| Compound | Space group | System | Method | Remark | Result | observed |
|---|---|---|---|---|---|---|
| MoS<sub>2</sub>Te<sub>2</sub>W | P3m1 | - | rVV10 | - | volume 22.1 Å³ per atom | - |
| Bi<sub>3</sub>Sr<sub>4</sub> | I-43d | substitutional germanium impurity at the bismuth site, 16.7% Ge doping | DFT (PBE) | doubtful | density of states within about 0.4 eV of the Fermi level 0.659 states/eV per atom | - |
| MgN<sub>2</sub>Re | P6<sub>3</sub>/mmc | (11-20) surface plane, 4.3 Å thin film | r2SCAN meta-GGA | - | mean distance to the nearest neighbour 1.893 Å; distance between the film's outermost nuclei 3.134 Å; shortest distance between two atoms 1.812 Å | - |
| gallium monophosphide (GaP) | - | (110) surface plane, 11.5 Å thin film | DFT-LDA | - | ionization potential 5.43 eV | ionisation energy = 6.01 eV ((110) face) |
| Pt<sub>2</sub>YZr | Amm2 | (010) surface plane, 5.3 Å thin film | DFT (PBEsol) | - | mean distance to the nearest neighbour 2.734 Å; distance between the film's outermost nuclei 3.502 Å; shortest distance between two atoms 2.685 Å | - |
| Be<sub>2</sub>F<sub>6</sub>Zn | C222 | - | DFT (PBEsol) | - | volume 15.0 Å³ per atom | - |
| MoS<sub>4</sub>W | R3m | neutral vacancy on the sulfur sublattice (site 3 of 4), 24-atom cell, chemical potentials of the pure elements | PBE+D3(BJ) | - | formation energy 3.49 eV | - |
| CrCo3O8 | R-3m | sheet, 2 layers | DFT-LDA | - | net magnetic moment 0.21 μB per atom | - |
| AlGaP<sub>2</sub> | P3m1 | (11-20) surface plane, 7.8 Å thin film | revPBE+D3(BJ) | - | ionization potential 5.66 eV | - |
| CdHgTe2 | R3m | (11-20) surface, 4.6 Å film | HSE06 hybrid DFT | - | ionization potential 5.61 eV | - |
| AgIn<sub>2</sub>Na<sub>3</sub> | Fd-3m | neutral vacancy on the sodium sublattice, supercell of 24 atoms | DFT (PBEsol) | doubtful: the average over energy may be far from the value at the Fermi level itself, and can even change the other way | density of states within about 0.4 eV of the Fermi level 0.333 states/eV per atom | - |
| Al<sub>3</sub>As<sub>3</sub>Ga<sub>2</sub>P<sub>2</sub> | Imm2 | (100) surface plane, 4.0 Å thin film | PET-OMAD-S+D3(BJ) (machine-learned potential) | - | surface energy 0.95 J/m² | - |